| Crystal | Space group | Case | Method | Remark | Atomic volume [Å3/atom] | measured |
|---|---|---|---|---|---|---|
| Ru$_2$GeSi | P2$_1$, No. 4 | +0.8% uniaxial strain parallel to [001] | GGA-PBEsol | - | 13.5 | - |
| Mg$_3$Cu$_2$P$_2$S | P4/mmm, No. 123 | - | PET-OMAD-S (machine-learned potential) | - | 15.7 | - |
| Sb$_2$SSeI$_2$ | Pmn2$_1$, No. 31 | +2.4% uniaxial strain parallel to [010] | MACE-MPA-0+D3(BJ) (machine-learned potential) | - | 31.4 | - |
| SnSi3O8 | P2/m | - | r²SCAN | - | 8.8 | - |
| tetragonal PbTiO$_3$ | - | - | GGA-PBE | doubtful: it relaxed to a cell whose proportions differ from the given one's by over 8% | 14.1 | volume 12.68 Å³/atom (298 K, diffraction) |
| TaVO$_5$ | Cmcm, No. 63 | - | MACE-MPA-0 (machine-learned potential) | - | 16.9 | TaVO5 (Pnma): volume 16.19 Å³/atom (diffraction) |
| fcc Ru | - | - | GGA-PBE | - | 14.0 | Ru (P63/mmc): volume 13.55 Å³/atom (diffraction) |
| Co$_2$CuPtAl$_4$ | P1, No. 1 | -0.8% uniaxial strain parallel to [001] | r²SCAN | - | 12.8 | - |
| WMo$_3$Te$_8$ | Pm, No. 6 | at 2 GPa | PBE+D3(BJ) | - | 23.3 | - |
| Sn$_7$Ge$_3$Si$_6$ | Pm, No. 6 | -1.5% equibiaxial strain in (010) | PET-MAD-S 1.6 (machine-learned potential) | - | 26.4 | - |
| SnSTe | P3m1, No. 156 | - | rev-vdW-DF2 | - | 27.3 | - |
| HgMnTe$_2$ | P$\bar{4}$m2, No. 115 | +0.75% equibiaxial strain in (001) | GGA-PBE | - | 33.6 | - |
| LiCo$_7$O$_8$ | R$\bar{3}$m, No. 166 | - | GGA-PBE | - | 9.2 | - |
| Rb$_2$InMnF$_6$ | P$\bar{3}$m1, No. 164 | - | PBE+U | - | 20.8 | - |
| Zr$_2$FeNi$_3$ | R$\bar{3}$m, No. 166 | - | optB86b-vdW | - | 13.7 | - |
| Mg$_2$GeSiO$_6$ | R3, No. 146 | -1.2% equibiaxial strain in (0001) | GGA-PBEsol | - | 9.1 | - |
| La2MnFeO6 | Fm-3m | - | GGA-PBE | - | 11.8 | - |
| Hf2ZrTiO8 | Pmm2 | +2% biaxial strain in the (001) plane | MACE-MPA-0 (machine-learned potential) | - | 20.5 | - |
| CuIn$_2$SnO$_6$ | P$\bar{6}$m2, No. 187 | at 10 GPa | PET-OMat-S (machine-learned potential) | - | 12.2 | - |
| brookite TiO$_2$ | Pbca, No. 61 | +1.6% equibiaxial strain in (010) | GFN1-xTB (tight binding) | - | 9.8 | unstrained TiO2 (Pbca): volume 10.72 Å³/atom (diffraction) |
| MoP | P-6m2 | -2.4% biaxial strain in the (0001) plane | GGA-PBE | - | 14.1 | unstrained MoP (P-6m2): volume 14.35 Å³/atom (diffraction) |
| SiSn | P3m1, No. 156 | +2% equibiaxial strain in (11$\bar{2}$0) | GGA-PBEsol | - | 27.5 | - |
| Li2AuGa | F-43m | - | LDA | - | 13.9 | volume 14.81 Å³/atom (diffraction) |
| Rb$_3$NbSe$_4$ | I$\bar{4}$2m, No. 121 | - | GGA-PBEsol | - | 45.5 | - |